Calculated properties

## perovskite KMgF3 (Pm-3m)
DFT-PBEsol results
bulk modulus: 73 GPa
measured: bulk modulus 75.6 GPa (cubic perovskite, 298 K, adiabatic, from single-crystal elastic constants, ultrasonic pulse)

## CdMnTe₂ (I4̄2d, #122)
SevenNet-l3i5 (machine-learned potential) results
remark: not the ground state
bulk modulus: 40 GPa
measured: Cd0.5Mn0.5Te (alloy, zincblende, F-43m): bulk modulus 40 GPa (ultrasonic)

## NiO (R-3m)
MACE-MPA-0 (machine-learned potential) results
bulk modulus: 199 GPa
measured: bulk modulus 203 GPa (powder, synchrotron x-ray diffraction to 8 GPa)

## B2AlSb3 (I-4m2)
PET-OMat-S (machine-learned potential) results
bulk modulus: 73 GPa

## TaTiCSi (R3m, #160)
PET-OMAD-S (machine-learned potential) results
bulk modulus: 180 GPa

## Co₂IrSi₆ (P3̄m1, #164)
PET-OMat-S (machine-learned potential) results
bulk modulus: 142 GPa

## Ni (Fm3̄m, #225)
DFT-r2SCAN results
bulk modulus: 219 GPa
measured: bulk modulus 177.3 GPa (293 K, unmagnetised, soft)

## TlGaBi₂ (P4̄m2, #115)
vdW-DF-cx results
remark: doubtful
bulk modulus: 43 GPa

## δ′-NbN
DFT-r2SCAN results
bulk modulus: 335 GPa
measured: NbN (hexagonal epsilon-NbN, P63/mmc): bulk modulus 373.3 GPa (ceramic, 300 K, ultrasonic interferometry)

## CdS (P6₃mc, #186), in the CdSe lattice
MACE-MPA-0 (machine-learned potential) results
bulk modulus: 25 GPa
measured: unstrained CdS (P63mc): bulk modulus 64.3 GPa

## ordered In₀.₂Al₀.₈P (R3m, #160)
GFN1-xTB (tight binding) results
bulk modulus: 69 GPa

## ordered CdS₀.₅Se₀.₅ (P3m1, #156)
DFT-r2SCAN results
bulk modulus: 55 GPa